With HSE06+D3(BJ), we obtain for indium monoarsenide (110) (8.8 Å thick film) a calculated lowest direct band-gap energy E_dir of 1.395 eV. When bulk InAs (F-43m) is measured, the band gap is 0.36 eV.